Computed values

formula, symmetry, system, measured, functional, V/N [Å³/atom]
ordered Mg₀.₂₅Cd₀.₅Hg₀.₂₅Te, "Pm, monoclinic", at 6 GPa, -, GGA-PBEsol, 30.4
Pb₂SiGe₂, "Cm, monoclinic", -, -, PET-OMat-S (machine-learned potential), 29.8
Ti₄Cr, "I4/m, tetragonal", -, -, r²SCAN, 16.0
B3 beryllium monosulfide, -, -3% biaxial strain in the (001) plane, -, GGA-PBEsol, 13.6
Zr₃GeO₈, "Pmmm, orthorhombic", -, Zr3GeO8 (I-42m): volume 10.91 Å³/atom (diffraction), GGA-PBEsol, 12.0
Ba₂IrCu, "R3m, rhombohedral", +1.5% biaxial strain in the (0001) plane, -, r²SCAN, 36.2
Ga2AlSb3, P3m1, -, -, HSE, 29.1
EuMnSbF, "Pmmn, orthorhombic", at 3 GPa, "EuMnSbF (P4/nmm) at ambient pressure: volume 21.93 Å³/atom (293 K, diffraction)", GGA-PBEsol, 18.6
AgCuGa₂TeS₃, "Cm, monoclinic", -, -, HSE, 22.2
Mg₄Pt₂GaGe, "P6̄m2, hexagonal", -, -, SevenNet-l3i5 (machine-learned potential), 18.1
Ag₂ZnSiTe₄, "I4̄2m, tetragonal", -, -, PET-OMat-S (machine-learned potential), 30.9
RaAgSF, P4/nmm, -, -, MS-PBEl, 22.7